Computed values

[DFT (PBEsol)] In3Al3Sb3PAs2 [Cm], at 1.5 GPa (remark: doubtful: the gap is so narrow that the bands may be crossed or inverted): calculated lowest direct band-gap energy E_dir = 0.059 eV
[LDA (VWN)] cubic MnSe [Fm-3m], lattice fixed to that of MnS: near-Fermi-level density of states (DOS, window half-width ≈ 0.2 eV) = 0.743 states/eV per atom, average Fermi velocity = 5.387 10⁵ m/s, spin polarization near the Fermi level = -34.35 %, largest local spin magnetic moment μ_spin = 3.604 μB
[LDA (VWN)] β-Si3N4, initial space group P63/m: calculated lowest direct band-gap energy E_dir = 4.354 eV [experimental value: Si3N4 (Fd-3m): band gap = 4.85 eV (powder, soft X-ray emission and absorption)]
[MACE-MPA-0 (machine-learned potential)] AgCrSeTe [R3m], -3% biaxial strain in the (0001) plane: strain energy per atom = 8.521 meV per atom, half-trace of the in-plane stress tensor (compression negative) = -1.467 GPa
[DFT (PBEsol)] TaWMoS6, two-dimensional structure, +1.2% in-plane biaxial strain: lowest q = 0 optical phonon frequency ν_opt (minus sign if imaginary) = 90.46 cm^-1
[GW (G0W0 from PBE)] trigonal ordered Sn0.25Si0.75C [P3m1], +1.5% biaxial strain parallel to (0001): calculated lowest direct band-gap energy E_dir = 3.482 eV
[SevenNet-l3i5+D3(BJ) (machine-learned potential)] In4Se3S [P3m1]: bulk elastic modulus = 30 GPa
[r2SCAN meta-GGA] monoclinic MnV2O6 [C2/m]: net spin moment = 0.56 μB per atom
[r2SCAN meta-GGA] tetragonal Ga2AlP3 [I-4m2], lattice fixed to that of Ga2AlAs3: stiffness matrix element C13 = 26.81 GPa, stiffness matrix element C33 = 102.2 GPa, stiffness matrix element C44 = 58.43 GPa, Poisson's ratio (Voigt–Reuss–Hill average) = 0.141, polycrystalline longitudinal sound velocity = 6.107 km/s, polycrystalline transverse sound velocity = 3.949 km/s
[DFT (PBEsol)] HfSSe, two-dimensional structure: lowest q = 0 optical phonon frequency ν_opt (minus sign if imaginary) = 109.8 cm^-1
[r2SCAN meta-GGA] orthorhombic CsPbClI2 [Pmmm]: calculated lowest direct band-gap energy E_dir = 2.793 eV
[DFT (PBEsol)] B2 RuGa: mean atomic volume = 13.4 Å3/atom [experimental value: volume = 13.64 Å³/atom (diffraction)]
[r2SCAN meta-GGA] orthorhombic CdHgV2O7 [Ima2]: net spin moment = 0.00 μB per atom
[DFT (PBEsol)] monoclinic HfSi2O6 [C2] (remark: without LO-TO splitting): highest phonon wavenumber at q = 0 (without LO–TO splitting) = 1081 cm^-1
[SevenNet-l3i5 (machine-learned potential)] Sn5Si7 [P3m1]: bulk elastic modulus = 58 GPa
[r2SCAN meta-GGA] Pb2TiMoO6 [Fm-3m], on the lattice of Ba2TiMoO6: near-Fermi-level density of states (DOS, window half-width ≈ 0.2 eV) = 0.283 states/eV per atom
[MS2] orthorhombic Au2O3 [Fdd2], at p = 6 GPa: calculated Eg = 1.37 eV
[optB88-vdW] CaCN2 [R-3m]: hole eff. mass (directional harmonic avg.) = 0.835 m_0
[HSE06@PBE] paraelectric LiNbO3 [R-3c]: calculated Eg = 4.54 eV [experimental value: LiNbO3 (trigonal, R3c): band gap = 4.0 eV]
[r2SCAN meta-GGA] B1 YSe, -2.4% biaxial strain parallel to (001): mass per unit volume = 6.092 g/cm^3, mean distance to the closest neighbouring atom = 2.811 Å, shortest Y nearest-neighbour distance = 2.811 Å, largest Y–ligand distance in the first coordination shell = 2.896 Å, perpendicular strain ε⊥ along the (001) normal = 0.579 %
[AM05] trigonal Ge3C [P-3m1] (remark: doubtful): near-Fermi-level density of states (DOS, window half-width ≈ 0.2 eV) = 0.105 states/eV per atom
[SevenNet-0 (machine-learned potential)] AlBNP [P3m1], on the lattice of AlBNAs: bulk elastic modulus = 97 GPa
[DFT (PBE)] monoclinic HfSnS4 [P21/c] (remark: doubtful: the gap is so narrow that the bands may be inverted): conduction-band effective mass = 0.57 m_0
[RPBE+D3] Na2CO3 [P63/mmc], +4.5% biaxial strain in the (0001) plane: calculated lowest direct band-gap energy E_dir = 3.393 eV